Simulation summary

With MS1, we obtain for Pb2 S1 Sn1 Te2 (C2/c) (remark: doubtful: it includes the strain energy of another functional's geometry) a formation enthalpy of -0.33 eV per atom.

Calculations on tetradymite-type Sb2SeTe2 with DFT-LDA yield a V/N of 29.1 Å3/atom. As measured, it has a volume of 30.32 Å³/atom (302 K, diffraction).

Calculations on Al1 Ga1 In6 N8 (P3m1) (biaxially strained by -1.2% in the (0001) plane) with r²SCAN yield a strain perpendicular to the (0001) plane of 0.816 %.

Calculations on Ag2 Ba1 F2 Sr1 Te2 (P4mm) with evGW0@r2SCAN yield a calculated min. direct gap of 2.645 eV.

Calculations on Rh2 V1 (I4/mmm) with AM05 yield a calculated bandgap of 0.00 eV.

Calculations on Co5 Pt1 Ti1 W1 (Pmm2) with r²SCAN yield a formation enthalpy of -0.11 eV per atom.

With HSE06+D3, we obtain for MgAl2SnO6 (P-3m1) (at 1.5 GPa) an optical absorption threshold at 10 per micron of 6.384 eV, an optical reflectivity at a wavelength of 589 nm of 7.035 %, an optical constant n at 589 nm of 1.722, a 589 nm extinction coefficient of 0.010, an optical constant n at 193 nm of 1.930 and a 193 nm extinction coefficient of 0.159.

With PBEsol+DMFT, we obtain for orthorhombic LaTiO3 (uniaxially strained by +0.8% along [001]) a calculated bandgap of 0.00 eV. As measured, unstrained LaTiO3 (orthorhombic perovskite, Pbnm, Pnma) has a band gap of 0.2 eV.

Calculations on La1 Na3 Se3 (R-3) with GGA-PBEsol yield a directional harmonic mean hole mass ⟨1/mh*⟩⁻¹ of 0.821 m₀ and a median optical transition energy of 4.934 eV.

Calculations on Pb3 Se5 Te1 Zn3 (P3m1) with HSE (remark: doubtful: it includes the strain energy of another functional's geometry) yield a formation enthalpy of -0.55 eV per atom.

With MS2, we obtain for Hf1 Se4 Te1 (C2/m) a directional harmonic mean hole mass ⟨1/mh*⟩⁻¹ of 0.172 m₀.

With SevenNet-l3i5 (machine-learned potential), we obtain for La2 Nb1 O8 Ta1 (C2) a VRH shear modulus G of 46.14 GPa, an E_VRH of 121.5 GPa, an isotropic Poisson ratio (VRH) of 0.317, a vL (polycrystal) of 5.090 km/s, a speed of sound (shear waves, polycrystal) of 2.637 km/s and a ΘD (elastic) of 363.1 K.

With GFN1-xTB (tight binding), we obtain for B1 Ga3 In1 P5 (R3m) (biaxially strained by -0.75% in the (11-20) plane) a V/N of 20.8 Å3/atom.

Calculations on Sr3Ca3HfO8 (C2/m) with r²SCAN yield a V/N of 16.0 Å3/atom.

Calculations on Mg1 Se1 Sn1 Te1 (P63mc) with DFT-LDA yield a V/N of 29.4 Å3/atom.

With DFT-LDA, we obtain for Ca2 N2 Sn1 (C2/m) a D(E) averaged from about 0.2 eV below to about 0.2 eV above EF of 0.153 states/eV per atom.

With DFT-LDA, we obtain for Cu1 Ga3 Y2 Zn4 (P-4m2) a V/N of 16.6 Å3/atom.

With r²SCAN, we obtain for NbCo4Ge6 (I-42m) (remark: doubtful: the average over energy may be far from the value at the Fermi level itself, and can even change the other way) a D(E) averaged from about 0.4 eV below to about 0.4 eV above EF of 0.552 states/eV per atom.

Calculations on SrTi2ZrO6 (P4/mmm) with GGA-PBEsol yield a formation enthalpy of -2.91 eV per atom.

Calculations on Ga1 In3 P2 Sb2 (Pm) with HSE (remark: doubtful: it includes the strain energy of another functional's geometry) yield a formation enthalpy of -0.18 eV per atom.

Calculations on stannite-type Cu2HgSnTe4 (biaxially strained by +3% in the (100) plane) with r²SCAN yield a length of lattice vector c of 12.74 Å, a calculated density of 6.420 g/cm³, a nearest-neighbor distance averaged over all atoms of 2.662 Å, a minimum first-shell distance around Cu of 2.600 Å, a largest Cu–ligand distance in the first coordination shell of 2.605 Å and a strain perpendicular to the (100) plane of -3.735 %. As measured, unstrained Cu2HgSnTe4 (stannite, I-42m) has a density of 6.76 g/cm³ (300 K, X-ray). As measured, unstrained Cu2HgSnTe4 (tetragonal, I-42m) has c = 12.263 Å.

With GGA-PBEsol, we obtain for Au2 Bi1 Pd2 Sn1 (Cmcm) a V/N of 19.5 Å3/atom.

Calculations on Mg4Ta2Pd3Ir3 (P4/mmm) with PET-OMat-S (machine-learned potential) yield a V/N of 15.9 Å3/atom.

With r2SCAN+D3(BJ), we obtain for SiH4 (C2/c) (at 2 GPa) a cell parameter a of 7.652 Å, a b lattice parameter of 3.939 Å, a length of lattice vector c of 7.671 Å, a calculated density of 1.085 g/cm³, a nearest-neighbor distance averaged over all atoms of 1.475 Å and a mean bond length between the Si site and its 4 nearest neighbours of 1.475 Å.

Calculations on C12H9NOS2 (P21/c) (at 1 GPa) with rVV10 (remark: doubtful: the cell isn't fully relaxed; without LO-TO splitting) yield a highest-frequency Γ mode without LO–TO splitting of 3204 cm^-1.

With r²SCAN, we obtain for Cr5 Ni1 (Cmmm) (remark: doubtful) a D(E) averaged from about 0.2 eV below to about 0.2 eV above EF of 0.459 states/eV per atom, a near-EF spin polarization of 42.17 % and a maximum site-projected spin moment of 2.451 μB.

With rVV10, we obtain for Sc2BiSbSe6 (Cm) (+1.5% shear strain between [001] and [010]) a calculated min. direct gap of 0.833 eV.

With GGA-PBEsol, we obtain for Be1 Cd3 Se3 Te1 (R3m) a calculated min. direct gap of 0.964 eV.

Calculations on NpH2 (Fm-3m) (+2.4% biaxial strain in the (001) plane) with r²SCAN (remark: not the ground state; doubtful: the cells may be in different spin or electronic states, so their differences needn't come from the stated change) yield a strain energy of -0.334 meV per atom and a mean in-plane stress (negative in compression) of 1.320 GPa.

Calculations on Pt3 V1 (Pmmn) with GGA-PBEsol yield a bulk modulus B0 of 283 GPa.

Calculations on In3 Pd4 Sb1 Sn2 (P3m1) with MS0 (remark: doubtful: it includes the strain energy of another functional's geometry) yield a formation enthalpy of -0.51 eV per atom.

Calculations on C3H6N8O6 (P-1) (at 2 GPa) with r2SCAN+D3(BJ) yield a frequency of the lowest Γ-point optical mode (negative values denote imaginary frequencies) of 42.42 cm^-1.